{"formula": "γ-Si3N4", "sg": "No. 227", "xc": "revTPSS", "formation energy from the elements [eV per atom]": -1.08, "expt.": "formation enthalpy -776 kJ/mol (powder, oxide melt drop solution calorimetry)"}
{"formula": "Na2In2GeSe6", "sg": "Cc", "xc": "vdW-DF-cx", "formation energy from the elements [eV per atom]": -0.65}
{"formula": "orthorhombic SrZrO3", "sg": "No. 62", "xc": "optB88-vdW", "formation energy from the elements [eV per atom]": -3.62, "expt.": "formation enthalpy -1767.3 kJ/mol (298 K)"}
{"formula": "Eu2W3O12", "sg": "No. 15", "xc": "r2SCAN+rVV10, corrected for spin-orbit coupling", "formation energy from the elements [eV per atom]": -2.69}
{"formula": "CsSmCdSe3", "sg": "No. 63", "xc": "RPBE", "formation energy from the elements [eV per atom]": -1.34}
{"formula": "CsVO3", "sg": "Pbcm", "xc": "optB88-vdW", "formation energy from the elements [eV per atom]": -2.60}
{"formula": "β-K2SO4", "xc": "LDA", "formation energy from the elements [eV per atom]": -2.19, "expt.": "formation enthalpy -1438 kJ/mol (orthorhombic)"}
{"formula": "Ba2SmInSe5", "sg": "Cmc21", "xc": "PBE+D3", "formation energy from the elements [eV per atom]": -1.67}
{"formula": "cubic SiB6", "xc": "AM05", "formation energy from the elements [eV per atom]": 0.49, "expt.": "SiB6 (phase not stated): formation enthalpy -117 kJ/mol"}
{"formula": "Heusler Co2FeGe", "sg": "No. 225", "xc": "r2SCAN", "formation energy from the elements [eV per atom]": -0.20, "expt.": "formation enthalpy -46.39 kJ/mol (powder, 298 K, high-temperature direct synthesis calorimetry)"}
{"formula": "tetragonal CeC2", "sg": "No. 139", "xc": "LDA", "formation energy from the elements [eV per atom]": -0.09, "expt.": "formation enthalpy -97.1 kJ/mol (tetragonal, 298 K)"}
{"formula": "Pb2V2O5(SeO3)2", "sg": "No. 2", "xc": "LAK", "formation energy from the elements [eV per atom]": -1.77}
{"formula": "Nb2C", "sg": "Pnma", "xc": "BLYP", "formation energy from the elements [eV per atom]": -0.45, "expt.": "Nb2C (phase not stated): formation enthalpy -45.4 kcal/mol (298 K)"}
{"formula": "YMnO3", "sg": "P63cm", "xc": "r2SCAN", "formation energy from the elements [eV per atom]": -3.04}
{"formula": "D023 ZrAl3", "sg": "I4/mmm", "xc": "PET-MAD (a learned potential that was trained on r2SCAN), at its own relaxed structure and not DFT's", "formation energy from the elements [eV per atom]": -0.51, "expt.": "formation enthalpy -206.4 kJ/mol (D023 tetragonal (tI16), 298 K, solution calorimetry in liquid Al)"}
{"formula": "hessite (Ag2Te)", "xc": "PBE0", "formation energy from the elements [eV per atom]": -0.17, "expt.": "formation enthalpy -36 kJ/mol (monoclinic, 298 K)"}